[r²SCAN+rVV10 shifted to the HSE06 gap] Br8CsSr2Y (P2/m): static refractive index n(0) = 1.74, optical dielectric constant = 3.02, real part of the complex refractive index at 589 nm = 1.77, optical birefringence (λ → ∞) = 0.033, double refraction for 589 nm light = 0.035, Abbe value = 31
[r²SCAN+rVV10] Mg2InSb2 (P-3m1): magnitude of the In quadrupole coupling constant = 24.2 MHz, highest NQR transition frequency for In = 4.03 MHz, EFG Vzz (Sb) = 3.95 ×10²¹ V/m², asymmetry parameter of the electric field gradient at Sb = 0.00, magnitude of the Sb quadrupole coupling constant = 51.8 MHz, highest NQR transition frequency for Sb = 15.6 MHz
[r2SCAN] InPd2Zn (P4/mmm): Pd 4d orbital occupancy per atom = 9.5, centroid of the occupied Pd 4d PDOS (EF = 0) = -3.28 eV, Zn 3d orbital occupancy per atom = 10, centroid of the occupied Zn 3d PDOS (EF = 0) = -7.45 eV, In 5s orbital occupancy per atom = 1.0, centroid of the occupied In 5s PDOS (EF = 0) = -6.76 eV
[r2SCAN] Zr2InGa (P4/mmm): formation energy = -0.52 eV atom⁻¹
[r2SCAN] Rh3Sc2Ti (P4/mmm): incompressibility = 159 GPa
[r2SCAN] half-Heusler MgNiSb (remark: metallic, and in good metals electrons carry most of the heat): electronic part of the thermal conductivity at 300 K derived from the electrical resistivity via the W–F law = 85 W m-1 K-1, bulk modulus divided by modulus of rigidity = 1.89, compressional wave velocity = 5.06 km s⁻¹, vt = 2.82 km s⁻¹, mean sound velocity vm = 3.14 km s⁻¹, Debye characteristic temperature = 355 K, minimum phonon thermal conductivity = 0.86 W m-1 K-1
[r²SCAN shifted to the HSE06 gap] F5SbSn (Cc): threshold energy for direct absorption of 1 per micrometer = 5.05 eV, calculated E_onset − Eg = 0.31 eV, threshold energy for direct absorption of 10 per micrometer = 5.14 eV, α_direct at λ = 589 nm = 0.00 per μm, limiting efficiency of a 0.5-micrometre-thick solar cell based on the direct absorption spectrum = 0.0 %
[r²SCAN+rVV10] PS2Ti2 (R-3m): unscreened plasma frequency = 3.30 eV, Fermi velocity vF (rms) = 3.94 ×10⁵ m/s, product of resistivity and mean free path = 18.8 ×10⁻¹⁶ Ω m², smallest principal plasma frequency = 1.52 eV, maximum plasma frequency = 3.89 eV, best-axis ρλ = 13.7 ×10⁻¹⁶ Ω m²
[r²SCAN+rVV10 shifted to the HSE06 gap] Te (R-3): refractive index for 589 nm light polarised normal to the c axis = 5.18, index of refraction along c at a wavelength of 589 nm = 4.17; vs observed: Te (P3121): refractive index 4.9 (single crystal, in the basal plane, 4 to 8 um, approximate), refractive index 6.37 (at 4300 nm, along c)
[r2SCAN] GaLaNiRhSb (P4/nmm), 121Sb Mössbauer spectrum: chemical isomer shift of antimony with respect to InSb = 2.01 mm/s, nuclear quadrupole coupling constant of antimony = 1.32 mm/s, EFG Vzz (Sb) = -3.00 ×10²¹ V/m², asymmetry parameter of the electric field gradient at Sb = 0.00
[r2SCAN] FePb3Zr5 (P63/mcm): electronic DOS at the Fermi energy = 0.62 per eV per atom
[r²SCAN+rVV10] C7H10NO5P (P-1): cell volume per atom = 8.8 Å³/atom; vs observed: volume 9.23 Å³/atom (100 K, diffraction)
[r2SCAN] NaO6Pr2Ru (P21/c): M_tot (excl. 4f) = 0.00 μB per formula unit
[r²SCAN+rVV10] NbPo2 (R3m): mean Bader charge on niobium atoms = 1.06 e, mean Bader charge on polonium atoms = -0.53 e
[r2SCAN] Ba2BiInO6 (Fm-3m): bulk modulus divided by modulus of rigidity = 1.64, compressional wave velocity = 5.60 km s⁻¹, vt = 3.24 km s⁻¹, mean sound velocity vm = 3.60 km s⁻¹, Debye characteristic temperature = 433 K, minimum phonon thermal conductivity = 1.1 W m-1 K-1
[r²SCAN+U] RaCoPoO6 (C2): m*_DOS (electrons) = 7.1 mₑ, conduction band effective density of states Nc at 300 K = 4.8e+20 cm⁻³, energy separation to the next conduction band of the same spin = 0.14 eV, effective mass of holes = 8.3 mₑ, hole density-of-states effective mass = 7.8 mₑ, hole effective density of states (Nv) at 300 K = 5.5e+20 cm⁻³